SiGe in C2/m / PBE / lattice constant a: 13.15 Å / lattice constant b: 3.969 Å / lattice constant c: 11.22 Å / density: 3.786 g/cm³ / mean distance to the nearest neighbour: 2.401 Å / β of the conventional cell: 115.2 °
trigonal TiNb₃Al₂C₂ in P3m1 / PBE / lattice constant a: 3.095 Å / lattice constant c: 13.94 Å
Ta₃AlC₂ MAX phase, substitutional Fe on the Al site, 25% Fe doping / PBE / lattice constant a: 3.106 Å / lattice constant c: 18.98 Å / mean distance from the doped site to its 12 nearest neighbours: 2.879 Å / change in volume per atom: -1.107 %
trigonal In₃NAs₂ in P3m1, substitutional S on the As site (site 2 of 2), 12.5% S doping / PBEsol / lattice constant a: 4.024 Å / lattice constant c: 10.06 Å / mean distance from the doped site to its 4 nearest neighbours: 2.604 Å / change in volume per atom: -0.533 %
orthorhombic AgCuAl₂ in Pmm2, substitutional In on the Ag site, 12.5% In doping / PBE / lattice constant a: 2.904 Å / lattice constant b: 4.278 Å / lattice constant c: 5.051 Å / mean distance from the doped site to its 12 nearest neighbours: 2.893 Å / change in volume per atom: 2.116 %
orthorhombic TaW in Cmmm / PBE / lattice constant a: 3.240 Å / lattice constant b: 4.616 Å / lattice constant c: 4.558 Å / density: 17.77 g/cm³ / mean distance to the nearest neighbour: 2.796 Å / shortest distance between two atoms: 2.796 Å
rhombohedral CrSiTe₃ in R3̄, substitutional Sb on the Si site, 1 of 6 replaced / rev-vdW-DF2 / lattice constant a: 6.851 Å / lattice constant c: 20.42 Å / mean distance from the doped site to its 4 nearest neighbours: 2.859 Å / change in volume per atom: 1.169 %
orthorhombic HfSnS₄ in Imma / r²SCAN / lattice constant a: 7.295 Å / lattice constant b: 7.346 Å / lattice constant c: 10.51 Å / density: 5.019 g/cm³ / mean distance to the nearest neighbour: 2.550 Å / shortest distance between two atoms: 2.541 Å
rhombohedral ScGa₂AlO₆ in R3, substitutional Hg on the Al site, 1 of 4 replaced / PBE / lattice constant a: 5.149 Å / lattice constant c: 13.90 Å / mean distance from the doped site to its 6 nearest neighbours: 2.298 Å / change in volume per atom: 4.583 %
ε-GaTe in P6̄m2 / rev-vdW-DF2 / lattice constant a: 4.109 Å / lattice constant c: 16.77 Å / density: 5.344 g/cm³ / mean distance to the nearest neighbour: 2.572 Å / mean spacing of the layers: 8.386 Å [expt.: GaTe (monoclinic, C2/m): density 5.44 g/cm³]
HfTi3O8 in P2/m, N substituting for O (site 1 of 4), 6.25% N / LDA / lattice constant a: 4.606 Å / lattice constant b: 3.006 Å / lattice constant c: 9.249 Å / mean distance from the doped site to its 3 nearest neighbours: 2.021 Å / change in volume per atom: 0.705 %
orthorhombic GaAs in Cmc2₁, substitutional C on the As site, +1% biaxial strain in the (101̄0) plane, 1/16 doping / PBEsol / lattice constant a: 4.028 Å / lattice constant b: 6.699 Å / lattice constant c: 6.640 Å / mean distance from the doped site to its 4 nearest neighbours: 2.037 Å / change in volume per atom: -2.469 %
tetragonal CuFeSe₂ in P4/nmm, substitutional Co on the Cu site, 12.5% Co doping / rev-vdW-DF2 / lattice constant a: 3.660 Å / lattice constant c: 11.15 Å / mean distance from the doped site to its 8 nearest neighbours: 2.483 Å / change in volume per atom: 0.206 %
trigonal CuInSSe in P3m1, substitutional Pb on the In site, 1 of 9 replaced / PBE / lattice constant a: 4.075 Å / lattice constant c: 6.647 Å / mean distance from the doped site to its 4 nearest neighbours: 2.905 Å / change in volume per atom: 1.079 %
monoclinic VSnS₄ in P2/m / PBE+D3(BJ) / lattice constant a: 5.419 Å / lattice constant b: 3.441 Å / lattice constant c: 6.268 Å / density: 4.232 g/cm³ / β of the conventional cell: 90.78 °
rhombohedral Au₅Sb in R32, substitutional Sn on the Sb site, 1 of 4 replaced / PBEsol / lattice constant a: 5.146 Å / lattice constant c: 14.14 Å / mean distance from the doped site to its 12 nearest neighbours: 2.939 Å / change in volume per atom: -0.533 %
rhombohedral MgZnTe₂ in R3m / r²SCAN / lattice constant a: 4.436 Å / lattice constant c: 43.81 Å
hexagonal WZrS₂Te₂ in P6̄m2, substitutional Sb on the Te site, 1 of 8 replaced / rVV10 / lattice constant a: 3.586 Å / lattice constant c: 13.13 Å / mean distance from the doped site to its 3 nearest neighbours: 2.815 Å / change in volume per atom: -0.564 %
IrCo, (001) film, thickness ≈ 9 Å, indexed as {311} in the underlying cubic cell / PBEsol / lattice constant a: 2.634 Å / lattice constant b: 8.591 Å / mean distance to the nearest neighbour: 2.480 Å / height between the outermost atoms: 7.239 Å
tetragonal TiNiSi₄ in P4/mmm, substitutional Cu on the Ni site, 1 of 4 replaced / r²SCAN / lattice constant a: 3.557 Å / lattice constant c: 6.949 Å / mean distance from the doped site to its 8 nearest neighbours: 2.392 Å / change in volume per atom: 0.656 %
ε-FeSi in P2₁3, substitutional Sn on the Si site, 1 of 16 replaced / PBE / lattice constant a: 4.523 Å / mean distance from the doped site to its 13 nearest neighbours: 2.677 Å / change in volume per atom: 3.996 %
tetragonal SrCo₂As₂ in I4/mmm / PBE / lattice constant a: 3.891 Å / lattice constant c: 12.08 Å / density: 6.452 g/cm³ / mean distance to the nearest neighbour: 2.514 Å / shortest distance between two atoms: 2.329 Å [expt.: a = 3.947 Å (ThCr2Si2-type tetragonal, 300 K, powder XRD)]
trigonal SnPtS₂Se₂ in P3m1, substitutional P on the Se site (site 1 of 2), 1 of 8 replaced / rev-vdW-DF2 / lattice constant a: 3.673 Å / lattice constant c: 11.51 Å / mean distance from the doped site to its 3 nearest neighbours: 2.597 Å / change in volume per atom: -0.181 %
NbMnGe4 in C2/m / PBE / lattice constant a: 9.006 Å / lattice constant b: 3.383 Å / lattice constant c: 6.552 Å / density: 7.822 g/cm³ / mean distance to the nearest neighbour: 2.670 Å / β of the conventional cell: 111.2 °